{"formula": "AlBP2", "sg": "No. 156", "xc": "PET-OMat-S (machine-learned potential)", "mean atomic volume [Å^3/atom]": 16.1}
{"formula": "greenockite (CdS)", "observed": "volume 25.12 Å³/atom (diffraction)", "xc": "r2SCAN+D3(BJ)-ATM", "mean atomic volume [Å^3/atom]": 25.1}
{"formula": "Zr3Al", "sg": "No. 221", "observed": "volume 21.18 Å³/atom (diffraction)", "xc": "PBE", "mean atomic volume [Å^3/atom]": 21.0}
{"formula": "NbReS2Te2", "sg": "No. 31", "xc": "r2SCAN+D3(BJ)", "mean atomic volume [Å^3/atom]": 22.2}
{"formula": "BaPbZr2O6", "sg": "No. 25", "xc": "MACE-MPA-0 (machine-learned potential)", "mean atomic volume [Å^3/atom]": 15.3}
{"formula": "LiGeNO", "sg": "Pca21", "xc": "MACE-MPA-0 (machine-learned potential)", "mean atomic volume [Å^3/atom]": 11.4}
{"formula": "breithauptite (NiSb)", "observed": "volume 17.28 Å³/atom (diffraction)", "xc": "PBE", "mean atomic volume [Å^3/atom]": 17.6}
{"formula": "ZrGeSiO6", "sg": "P2", "xc": "PBEsol", "mean atomic volume [Å^3/atom]": 18.2}
{"formula": "Zn5SeTe4", "sg": "No. 44", "xc": "PET-OMat-S+D3(BJ) (machine-learned potential)", "mean atomic volume [Å^3/atom]": 27.0}
{"formula": "SnSi4C5", "sg": "No. 119", "case": "10 GPa", "xc": "PET-OMat-S (machine-learned potential)", "mean atomic volume [Å^3/atom]": 11.0}
{"formula": "GeBiInTe4", "sg": "No. 119", "xc": "PET-OMat-S (machine-learned potential)", "mean atomic volume [Å^3/atom]": 33.2}
{"formula": "SrCaRu2O6", "sg": "No. 121", "case": "8 GPa", "xc": "PET-OMat-S (machine-learned potential)", "mean atomic volume [Å^3/atom]": 11.5}
{"formula": "ThFe2", "sg": "No. 227", "case": "opposite spins on successive (001) layers", "observed": "ThFe2 (I4/mmm): volume 26.69 Å³/atom (diffraction)", "xc": "PBEsol", "mean atomic volume [Å^3/atom]": 15.4}
{"formula": "SnSi4", "sg": "No. 166", "case": "(10-10) biaxial strain, ε = -2.4%", "xc": "PBE", "mean atomic volume [Å^3/atom]": 22.4}
{"formula": "anti-PbCl2-type Cs2Se", "case": "initial structure: Pnma", "xc": "PBEsol", "mean atomic volume [Å^3/atom]": 42.7}
{"formula": "stannite Cu2MnSnS4", "sg": "I-42m", "xc": "PBE", "mean atomic volume [Å^3/atom]": 20.7}
{"formula": "In6AlN5As2", "sg": "No. 160", "xc": "revPBE", "mean atomic volume [Å^3/atom]": 19.2}
{"formula": "Sc5AlN6", "sg": "No. 12", "case": "(001) biaxial strain, ε = +0.8%", "xc": "PET-OMAD-S (machine-learned potential)", "mean atomic volume [Å^3/atom]": 10.8}
{"formula": "In3AlGa2Sb6", "sg": "No. 157", "xc": "PBE+D4", "mean atomic volume [Å^3/atom]": 32.1}
{"formula": "WTi3Si3Ge", "sg": "No. 6", "xc": "PBE", "mean atomic volume [Å^3/atom]": 15.2}
{"formula": "CoNi4Si10", "sg": "No. 166", "case": "under uniaxial strain of +1% in the [0001] direction", "xc": "GFN1-xTB (tight binding)", "mean atomic volume [Å^3/atom]": 14.7}
{"formula": "NiAs2O6", "sg": "No. 162", "xc": "PET-OMat-S (machine-learned potential)", "mean atomic volume [Å^3/atom]": 10.2}
{"formula": "Al4AsSb3", "sg": "No. 8", "xc": "PBEsol", "mean atomic volume [Å^3/atom]": 27.6}
{"formula": "InGaSe3", "sg": "No. 155", "xc": "r2SCAN+D3(BJ)-ATM", "mean atomic volume [Å^3/atom]": 23.4}